Calculated properties

According to PET-OMAD-S (machine-learned potential), tetragonal NaZnAs (space group P4/nmm) (remark: without LO-TO splitting) has a highest phonon wavenumber at q = 0 (without LO–TO splitting) of 223 1/cm. According to PBE, rhombohedral ZnGeN2 (space group R-3m) (ε_biax = -1.2% in the (0001) plane) has a cell volume per atom of 9.8 Å^3/atom. In the lab, unstrained ZnGeN2 (Pna21) shows a volume of 11.40 Å³/atom (diffraction). At the PBEsol level, Be2SeS (space group P-4m2) shows a cell volume per atom of 15.5 Å^3/atom. According to rev-vdW-DF2, periclase (MgO) (+0.8% strain applied along the [001] axis) has a calculated bandgap of 4.54 eV. Measurements on unstrained MgO (Fm-3m) find a band gap of 7.8 eV. At the rev-vdW-DF2 level, B2 RuAl (space group Pm-3m) shows a calculated bandgap of 0.00 eV. Experimentally, it has a band gap of 0 eV (metallic, no gap). At the PBEsol level, ScInN2 (space group P3m1) (+3.6% biaxial strain in the (0001) plane, other dimensions held) shows a ⟨dNN⟩ of 2.152 Å, a minimum first-shell distance around In of 2.205 Å and a longest In bond length in the first coordination shell of 2.213 Å. According to WC, cubic Nb3Ag (space group Pm-3m) has a formation energy of 0.24 eV/atom. According to PBEsol, Sc2AlN3 (space group I4/mmm) has a frequency of the lowest Γ-point optical mode (negative values denote imaginary frequencies) of 133.1 1/cm.